Calculated properties

crystal; space group; system; theory; V/N [Å³/atom]; experiment
L11 CuNi; -; -; EAM (force field); 11; -
Ca3Hf3Si2C2; P-4m2; -; PET-MAD-S 1.6 (machine-learned potential); 19; -
InAuLi4Ge2; R-3m; -; PBE; 16; -
AlBAs2; Amm2; -; LDA; 17; -
In2SbAlAs4; P3m1; -; PET-OMat-S (machine-learned potential); 29; -
SiGe2N4; P21/m; +3% (010) biaxial strain; PET-OMat-S (machine-learned potential); 13; -
Pd2EuGe; Pnma; -; PBE+U; 20; -
SnGaB2; R-3m; 7.5 GPa; CHGNet 0.3.0 (machine-learned potential); 13; -
AlGaLa2O6; C2/m; -1% (001) biaxial strain; LDA; 11; -
LaLuTa2O8; C2; -; PET-OMat-S+D3(BJ) (machine-learned potential); 13; -
SnGe4Te5; R3m; -; PBEsol; 27; -
Cu2CaO2; I41/amd; -; PBE; 14; -
HfSi3O8; R3m; -; SevenNet-l3i5 (machine-learned potential); 20; -
YInAlN3; I4mm; -; PBEsol; 12; -
tetragonal SnSrO3; I4/mcm; -; rigid-ion Morse (force field); 13; SnSrO3 (Pnma): volume = 13.07 Å³/atom (diffraction)
IrTe2; C2/m; -1% biaxial strain in the (001) plane; r2SCAN; 24; unstrained IrTe2 (C2): volume = 23.77 Å³/atom (100 K, diffraction)
NbTaC2; P-6m2; -; PBE; 12; -
LiGaO2; Pna21; -; PBEsol; 11; volume = 10.75 Å³/atom (diffraction)
Pb4C3Ge; P-4m2; +3% (001) biaxial strain; PBEsol; 22; -
TiSi3O8; P-4m2; 6 GPa; rigid-ion Morse (force field); 18; -
CoS; P63/mmc; -; PBEsol; 14; -
CSi2; P3m1; -; LDA; 12; -
Al2B2N3As; R3m; -; PBE+D3(BJ); 10; -
Zn4ZrSrSb4; P2/m; +3% (001) biaxial strain; PET-OMat-S (machine-learned potential); 26; -
β-SnSe; -; -; rev-vdW-DF2; 27; SnSe (Fm-3m): volume = 27.27 Å³/atom (diffraction)
thortveitite-type Mg2As2O7; -; +3% (010) biaxial strain; r2SCAN; 12; unstrained Mg2As2O7 (C2/m): volume = 11.77 Å³/atom (diffraction)
clinopyroxene MgCaSi2O6; -; -; SevenNet-l3i5 (machine-learned potential); 11; volume = 10.96 Å³/atom (297 K, diffraction)
Ti2RbCP; P4mm; -; PBEsol; 23; -
Mg3ZnO4; C2/m; C2/m order with 42% unlike pairs; PBE; 10; -
GaInP2; P3m1; -; LDA; 22; -
AlNbO4; P-421m; -; CHGNet 0.3.0 (machine-learned potential); 11; -
GaZn2CuSe4; R3m; -; MACE-MPA-0 (machine-learned potential); 24; -